WCr3O8 (space group Cmmm)
functional: MACE-MPA-0 (machine-learned potential)
Voigt–Reuss–Hill shear modulus: 77.99 GPa
Young's modulus E in the Hill approximation: 205.5 GPa
Poisson's ratio (Hill): 0.318
longitudinal wave speed cL in a polycrystal: 6.965 km s⁻¹
shear sound speed (polycrystalline): 3.600 km s⁻¹
elastic Debye temperature θD: 543.5 K

Fe2Co2Ni (space group I4mm)
functional: MACE-MPA-0 (machine-learned potential)
Voigt–Reuss–Hill shear modulus: 52.33 GPa
Young's modulus E in the Hill approximation: 140.8 GPa
stiffness matrix element C11: 265.4 GPa
stiffness matrix element C12: 49.95 GPa
stiffness matrix element C13: 134.8 GPa
stiffness matrix element C33: 192.0 GPa

cubic perovskite CsMnF3
functional: DFT-PBE
remark: not the ground state
Voigt–Reuss–Hill shear modulus: 27.14 GPa
Young's modulus E in the Hill approximation: 70.64 GPa
stiffness matrix element C11: 89.54 GPa
stiffness matrix element C12: 44.19 GPa
stiffness matrix element C44: 30.61 GPa
maximum local spin moment: 4.271 μB
measured: ordered moment = 4.77 μB (for Mn, 10 K, neutron powder diffraction)

PdNiGeSi (space group P4mm)
functional: PET-OMat-S (machine-learned potential)
Voigt–Reuss–Hill shear modulus: 43.55 GPa
Young's modulus E in the Hill approximation: 118.4 GPa
stiffness matrix element C11: 153.2 GPa
stiffness matrix element C12: 134.3 GPa
stiffness matrix element C13: 115.4 GPa
stiffness matrix element C33: 241.0 GPa

Ti2MoFe (space group P2/m)
functional: MACE-MPA-0 (machine-learned potential)
Voigt–Reuss–Hill shear modulus: 64.01 GPa
Young's modulus E in the Hill approximation: 172.0 GPa
Poisson's ratio (Hill): 0.344
longitudinal wave speed cL in a polycrystal: 6.212 km s⁻¹
shear sound speed (polycrystalline): 3.033 km s⁻¹
elastic Debye temperature θD: 413.4 K

AlB2-type YSi2
functional: PET-MAD-S 1.6 (machine-learned potential)
Voigt–Reuss–Hill shear modulus: 29.20 GPa
Young's modulus E in the Hill approximation: 78.24 GPa
stiffness matrix element C11: 118.0 GPa
stiffness matrix element C12: 89.56 GPa
stiffness matrix element C13: 42.23 GPa
stiffness matrix element C33: 149.4 GPa

Ag3Cu3In2 (space group Pm)
functional: PET-OMat-S (machine-learned potential)
Voigt–Reuss–Hill shear modulus: 23.77 GPa
Young's modulus E in the Hill approximation: 65.57 GPa

InAl2As3 (space group I-4m2)
functional: PET-MAD-S 1.6+D3(BJ) (machine-learned potential)
Voigt–Reuss–Hill shear modulus: 34.62 GPa
Young's modulus E in the Hill approximation: 88.33 GPa
stiffness matrix element C11: 119.2 GPa
stiffness matrix element C12: 27.75 GPa
stiffness matrix element C13: 50.23 GPa
stiffness matrix element C33: 96.09 GPa

Sr2NbZrO6 (space group P4/mmm)
functional: MACE-MPA-0 (machine-learned potential)
Voigt–Reuss–Hill shear modulus: 77.58 GPa
Young's modulus E in the Hill approximation: 200.2 GPa
stiffness matrix element C11: 316.3 GPa
stiffness matrix element C12: 81.01 GPa
stiffness matrix element C13: 81.97 GPa
stiffness matrix element C33: 306.5 GPa

Mo2Cu (space group P-3m1)
functional: EAM (force field)
Voigt–Reuss–Hill shear modulus: 36.70 GPa
Young's modulus E in the Hill approximation: 99.56 GPa
stiffness matrix element C11: 157.5 GPa
stiffness matrix element C12: 102.7 GPa
stiffness matrix element C13: 77.22 GPa
stiffness matrix element C33: 211.8 GPa

face-centered cubic Hf
functional: PET-MAD-S 1.6 (machine-learned potential)
Voigt–Reuss–Hill shear modulus: 27.69 GPa
Young's modulus E in the Hill approximation: 74.10 GPa
stiffness matrix element C11: 85.87 GPa
stiffness matrix element C12: 71.42 GPa
stiffness matrix element C44: 61.86 GPa
Poisson's ratio (Hill): 0.338
measured: Hf (P63/mmc): Young's modulus = 137.9 GPa, Poisson's ratio = 0.29 (298 K); Hf (hcp, P63/mmc): shear modulus = 56 GPa

Os2BSb (space group P21)
functional: SevenNet-l3i5 (machine-learned potential)
remark: doubtful: it relaxed to a cell whose proportions differ from the given one's by over 8%
Voigt–Reuss–Hill shear modulus: 53.47 GPa
Young's modulus E in the Hill approximation: 145.6 GPa
Poisson's ratio (Hill): 0.362
longitudinal wave speed cL in a polycrystal: 4.293 km s⁻¹
shear sound speed (polycrystalline): 1.998 km s⁻¹
elastic Debye temperature θD: 266.4 K

RuIrPtNi (space group Pmmm)
functional: SevenNet-0 (machine-learned potential)
Voigt–Reuss–Hill shear modulus: 71.65 GPa
Young's modulus E in the Hill approximation: 198.1 GPa
Poisson's ratio (Hill): 0.383
longitudinal wave speed cL in a polycrystal: 4.789 km s⁻¹
shear sound speed (polycrystalline): 2.087 km s⁻¹
elastic Debye temperature θD: 292.5 K

BaSn2 (space group P-3m1)
functional: DFT-PBEsol
Voigt–Reuss–Hill shear modulus: 19.20 GPa
Young's modulus E in the Hill approximation: 49.04 GPa
stiffness matrix element C11: 71.67 GPa
stiffness matrix element C12: 25.97 GPa
stiffness matrix element C13: 25.31 GPa
stiffness matrix element C33: 43.12 GPa

Na2O (space group Pn-3m)
functional: PET-OMat-S (machine-learned potential)
Voigt–Reuss–Hill shear modulus: 16.76 GPa
Young's modulus E in the Hill approximation: 41.41 GPa
stiffness matrix element C11: 35.48 GPa
stiffness matrix element C12: 21.33 GPa
stiffness matrix element C44: 29.48 GPa
Poisson's ratio (Hill): 0.235

Ba3ZnP2O (space group P4/mmm)
functional: MACE-MPA-0 (machine-learned potential)
Voigt–Reuss–Hill shear modulus: 13.26 GPa
Young's modulus E in the Hill approximation: 35.08 GPa
stiffness matrix element C11: 51.75 GPa
stiffness matrix element C12: 19.45 GPa
stiffness matrix element C13: 11.61 GPa
stiffness matrix element C33: 123.5 GPa

Mg3PAs (space group Pmm2)
functional: SevenNet-l3i5 (machine-learned potential)
Voigt–Reuss–Hill shear modulus: 31.64 GPa
Young's modulus E in the Hill approximation: 79.22 GPa

wurtzite GaAs (space group P63mc)
functional: GFN1-xTB (tight binding)
Voigt–Reuss–Hill shear modulus: 30.10 GPa
Young's modulus E in the Hill approximation: 76.54 GPa
ΔE relative to the ZB phase: 4.44 meV/atom
Poisson's ratio (Hill): 0.271
hardness (Vickers, empirical estimate): 4.545 GPa
longitudinal wave speed cL in a polycrystal: 4.385 km s⁻¹
measured: GaAs (F-43m): shear modulus = 46.6 GPa, Young's modulus = 117 GPa, Poisson's ratio = 0.24, Knoop hardness = 731 kgf/mm² (298 K), longitudinal speed of sound = 5.2 km/s (293 K)

2H-WS2 (space group P63/mmc)
functional: GFN1-xTB (tight binding)
remark: doubtful: it relaxed to a cell whose proportions differ from the given one's by over 8%
Voigt–Reuss–Hill shear modulus: 36.81 GPa
Young's modulus E in the Hill approximation: 92.51 GPa
stiffness matrix element C11: 204.9 GPa
stiffness matrix element C12: 40.06 GPa
stiffness matrix element C13: 15.27 GPa
measured: WS2 (P63/mmc): Young's modulus = 302.4 GPa (monolayer)

AgMo3 (space group P4/mmm)
functional: PET-MAD-S 1.6 (machine-learned potential)
remark: doubtful: it relaxed to a cell whose proportions differ from the given one's by over 8%
Voigt–Reuss–Hill shear modulus: 52.90 GPa
Young's modulus E in the Hill approximation: 142.4 GPa
stiffness matrix element C11: 226.1 GPa
stiffness matrix element C12: 115.9 GPa
stiffness matrix element C13: 138.4 GPa
stiffness matrix element C33: 160.7 GPa

Cs2PbGeCl6 (space group P4/mmm)
functional: PET-OMat-S (machine-learned potential)
Voigt–Reuss–Hill shear modulus: 10.78 GPa
Young's modulus E in the Hill approximation: 28.02 GPa
stiffness matrix element C11: 50.47 GPa
stiffness matrix element C12: 9.80 GPa
stiffness matrix element C13: 9.75 GPa
stiffness matrix element C33: 50.04 GPa

MnFe4Co2 (space group Fmm2)
functional: MACE-MPA-0 (machine-learned potential)
Voigt–Reuss–Hill shear modulus: 82.92 GPa
Young's modulus E in the Hill approximation: 214.8 GPa

CSi2 (space group Imma)
functional: GFN1-xTB (tight binding)
remark: doubtful: it relaxed to a cell whose proportions differ from the given one's by over 8%
Voigt–Reuss–Hill shear modulus: 40.73 GPa
Young's modulus E in the Hill approximation: 110.6 GPa

Sr2BiNbO6 (space group Amm2)
functional: DFT-PBE
Voigt–Reuss–Hill shear modulus: 12.76 GPa
Young's modulus E in the Hill approximation: 34.53 GPa
Poisson's ratio (Hill): 0.353
longitudinal wave speed cL in a polycrystal: 3.757 km s⁻¹
shear sound speed (polycrystalline): 1.792 km s⁻¹